Simulation summary

Task: estimate the r2SCAN result for V$_{2}$Sr$_{4}$O$_{9}$ [P6$_{3}$/m].
Answer: highest spin moment of any atom 0.000 Bohr magnetons

Task: estimate the PBE result for ScLaBiFeO6 [R3].
Answer: highest spin moment of any atom 3.921 Bohr magnetons

Q: What does HSE06 give for CsKMnH6 [F-43m]?
A: The highest spin moment of any atom is 2.403 Bohr magnetons.

Task: estimate the LDA+U result for FeBi$_{2}$TiO$_{6}$ [C2/m] (remark: doubtful).
Answer: highest spin moment of any atom 4.011 Bohr magnetons

Q: What does r2SCAN+rVV10 give for HgMnSe$_{2}$ [Cm] (+3% [001] uniaxial strain)?
A: The highest spin moment of any atom is 4.294 Bohr magnetons.

Task: estimate the LDA result for thortveitite-type manganese(II) pyrophosphate [C2/m] (+0.5% (100) biaxial strain).
Answer: highest spin moment of any atom 4.367 Bohr magnetons, strain energy 0.287 meV atom⁻¹ and average of the two in-plane principal stresses (tension taken as positive) 1.028 GPa

Task: estimate the PBE+U result for Ruddlesden-Popper MnSr$_{2}$O$_{4}$.
Answer: highest spin moment of any atom 3.017 Bohr magnetons
As measured, it has an ordered moment of 2.42 μB (K2NiF4 type, for Mn, along c, neutron diffraction).

Q: What does PBE give for VLaB$_{2}$ [Pnma]?
A: The highest spin moment of any atom is 0.000 Bohr magnetons.

Task: estimate the PBE+U result for V$_{2}$Rb$_{6}$O$_{7}$ [P2$_{1}$/c].
Answer: highest spin moment of any atom 0.940 Bohr magnetons

Q: What does r2SCAN give for GaCrCa$_{2}$O$_{5}$ [Ima2]?
A: The highest spin moment of any atom is 2.790 Bohr magnetons.

Q: What does r2SCAN give for Mn$_{9}$HfO$_{20}$ [C2/m]?
A: The highest spin moment of any atom is 2.920 Bohr magnetons.

Task: estimate the r2SCAN result for Cr$_{3}$V$_{2}$Sr$_{5}$O$_{14}$ [P1].
Answer: highest spin moment of any atom 2.740 Bohr magnetons

Q: What does PBE+U give for Fe$_{2}$Mn$_{5}$ScO$_{12}$ [C2/m]?
A: The highest spin moment of any atom is 4.610 Bohr magnetons.

Q: What does HSE06 give for NbTiVO$_{6}$ [Cm] (+3% (001) biaxial strain)?
A: The highest spin moment of any atom is 1.831 Bohr magnetons.

Task: estimate the rev-vdW-DF2 result for AsMnSe3 [C2/m].
Answer: highest spin moment of any atom 2.644 Bohr magnetons

Task: estimate the PBEsol result for CrVO4-type PVO$_{4}$ [Cmcm] (-3.6% [100] uniaxial strain) (remark: not the ground state).
Answer: highest spin moment of any atom 1.504 Bohr magnetons
Experimentally, PVO4 (Cmcm) has an ordered moment of 0.8 μB (for V, at 2 K, by neutron diffraction, on a powder).

Q: What does r2SCAN give for NiCaSi$_{2}$O$_{6}$ clinopyroxene (-2% [001] uniaxial strain)?
A: The highest spin moment of any atom is 1.711 Bohr magnetons.

Q: What does PBE give for Ni2Cu2N [P4/mmm] (+1.6% uniaxial strain along [110], other dimensions held)?
A: The highest spin moment of any atom is 0.273 Bohr magnetons.

Q: What does PBEsol give for RbSrFe4As4 [C2/m] (remark: doubtful)?
A: The highest spin moment of any atom is 1.192 Bohr magnetons.

Q: What does PBE give for spinel cobalt gallate?
A: The highest spin moment of any atom is 2.538 Bohr magnetons.

Task: estimate the r2SCAN result for FeAgBO$_{3}$ [P$\bar{1}$].
Answer: highest spin moment of any atom 3.630 Bohr magnetons

Task: estimate the WC result for TiLaO$_{2}$Te [P4/mmm] (remark: doubtful).
Answer: highest spin moment of any atom 0.000 Bohr magnetons

Task: estimate the PW91 result for cubic SrVO3 [Pm-3m] (spins ferromagnetic) (remark: doubtful).
Answer: highest spin moment of any atom 0.350 Bohr magnetons

Task: estimate the PBE result for KMnO₂ [I4̄2d, no. 122].
Answer: highest spin moment of any atom 3.092 Bohr magnetons